DFT results

| Crystal | Space group | System | Theory | Remark | Result | measured |
|---|---|---|---|---|---|---|
| PbSr$_3$S$_4$ | P4/mmm, #123 | - | RPA@r²SCAN | - | ΔH$_f$ -2.1 eV/atom | - |
| In$_4$NAs$_2$Sb | R3m, #160 | - | r²SCAN | without LO-TO splitting | highest-frequency Γ mode without LO–TO splitting 509 cm^-1 | - |
| Cr3Si-type PtV$_3$ | - | -0.75% [110] uniaxial strain | r²SCAN+SOC | - | near-Fermi-level density of states (DOS, window half-width ≈ 0.2 eV) 1.307 states/eV per atom; strain energy E$_s$ 0.633 meV atom⁻¹; σ (uniaxial, tension positive) -2.041 GPa | - |
| brookite (titanium(IV) oxide) | - | -1.6% [001] uniaxial strain | GFN1-xTB (tight binding) | - | volume 10 Å³ per atom | unstrained TiO2 (Pbca): volume 10.72 Å³/atom (diffraction) |